Ba5Sb4 (Cmce), (001) surface, 13.5 Å film by r2SCAN -> calculated smallest direct gap 0.947 eV
Lu2Sc2In2O (Fmmm) by r2SCAN -> volume 21.6 Å³ per atom
Rh-Co compound RhCo (I4_1/amd, No. 141), (101) slab, 13.0 Å film by HSE12s -> calculated band gap 0.00 eV
ordered PtSe1.8Te0.2 (Cm, No. 8), free-standing 2D crystal, 1 layer by HSE06+D3(BJ) -> calculated smallest direct gap 1.636 eV
Ga3PAs2 (C2/m) by PBEsol -> volume 17.9 Å³ per atom
NaLiBeGeSe4 (I-4, No. 82) by vdW-DF3-opt2 -> calculated band gap 2.03 eV
strontium bismuth selenide (Sr3Bi2Se6) (R-3m, No. 166), neutral Se vacancy (next to 3 Bi and 3 Sr), 33-atom cell, from the pure elements by r²SCAN+D4 (remark: doubtful: it includes the strain energy of another functional's geometry) -> formation energy 3.08 eV
Cd6ZnS4Se3 (R3m, No. 160), As-for-S substitution (site 3 of 4), 1 in 12 by HSE06 (remark: doubtful: a missing or small moment may come from starting with too little spin, or none) -> substitution energy 2.71 eV
RaAs2O6 (P-31m, No. 162), (10-11) slab, 10.4 Å film by r2SCAN -> electron affinity 3.28 eV
Ti2Ir2NiCuGa2 (P-4m2, No. 115), neutral Ir on the Cu site, 32-atom cell by r2SCAN -> density of states within about 0.4 eV of the Fermi level 0.570 states/eV per atom
Cd4HgS4Se (P1, No. 1), Bi-for-S substitution (site 4 of 4), 1 in 12 by optPBE-vdW (remark: doubtful: the moment doesn't fit the electron count, so bands are partly filled on this k-mesh) -> net spin moment of the cell 0.758 μB, largest spin moment on one atom 0.204 μB
molybdenum indium sulfide (Mo3InS3) (P6_3/m, No. 176), (0001) slab, 8.8 Å film by LDA (remark: doubtful: it includes the strain energy of another functional's geometry) -> surface energy 1.17 J/m²
Ti-Al compound TiAl2 (Pmmn, No. 59) by PBEsol -> volume 16.3 Å³ per atom [observed: TiAl2 (Cmmm): volume 16.09 Å³/atom (diffraction)]
La2CoMnO6 (R-3) by PBEsol+DMFT -> largest lasting moment of a d shell in the paramagnet 2.970 μB, largest instantaneous moment of a d shell 3.156 μB
RhPd2In6 (P-3m1), (11-20) surface, 8.9 Å film by PBEsol (remark: doubtful) -> density of states within about 0.2 eV of the Fermi level 0.491 states/eV per atom
gold indium antimonide (Au3InSb2) (I4/mmm, No. 139), (100) slab, 5.9 Å film by BEEF-vdW (remark: doubtful: it includes the strain energy of another functional's geometry) -> surface energy 0.50 J/m²
vacancy-ordered double perovskite Cs2TeBr6 (Fm-3m, No. 225), I-for-Br substitution, 1 in 24 by HSE06 -> substitution energy 0.40 eV
Ag7Cu (Cmmm), neutral Cu vacancy, 32-atom cell, Ag-rich by r2SCAN -> formation energy 0.80 eV
Co-In compound CoIn2 (Fddd, No. 70), (010) slab, 9.4 Å film by HSEsol (remark: doubtful: it includes the strain energy of another functional's geometry) -> surface energy 0.06 J/m²
Ta-Mo compound TaMo3 (Immm, No. 71) by PBEsol -> volume 15.8 Å³ per atom
IrIn (C2/m), (010) surface, 6.7 Å film by LDA -> density of states within about 0.2 eV of the Fermi level 0.779 states/eV per atom
Ba2In5Al3 (P-4m2) by r2SCAN -> formation energy -0.41 eV per atom
Fe6CoPt2Ni (P4mm) by r²SCAN+rVV10 -> net magnetic moment 2.12 μB per atom
2H-TaS2, Te-for-S substitution, 1 in 16 by r²SCAN+D3(BJ) (remark: doubtful: the cells may differ in a second way, such as a distortion that only some of them made, so their differences needn't come from the stated change) -> substitution energy 1.32 eV
PtN2 (Pa-3), Ir substituting for Pt, 1 in 8 by r2SCAN -> lattice constant a 4.833 Å, mean distance from the doped site to its 6 nearest neighbours 2.069 Å, change in volume per atom 0.282 %
Nb-Ga compound NbGa (I4_1/amd, No. 141), (001) slab, 19.7 Å film by TM (remark: doubtful: it includes the strain energy of another functional's geometry) -> surface energy 2.67 J/m²
HfSeTe (P-3m1, No. 164) by r²SCAN+D3(BJ) -> volume 27.9 Å³ per atom
NbAsSe5 (P2_1/m, No. 11), free-standing 2D crystal, 1 layer by r2SCAN -> work function 4.78 eV
Mg-Zr-Ti compound MgZr2Ti (P4/mmm, No. 123), (110) slab, 6.4 Å film by r2SCAN -> mean distance to the nearest neighbour 2.944 Å, distance between the film's outermost nuclei 4.423 Å, shortest distance between two atoms 2.806 Å
scandium niobium nitride (ScNbN2) (P6_3/mmc, No. 194), (11-20) slab, 7.6 Å film by PBEsol -> work function 3.33 eV
titanium cobalt nickel silicide (TiCo2NiSi2) (Pmn2_1, No. 31) by MACE-MPA-0 (machine-learned potential) -> volume 12.0 Å³ per atom
rhombohedral Ni3C by PET-OMat-S (machine-learned potential) -> formation energy 0.03 eV per atom [observed: Ni3C (hexagonal, R-3c): formation enthalpy 36 kJ/mol (298 K)]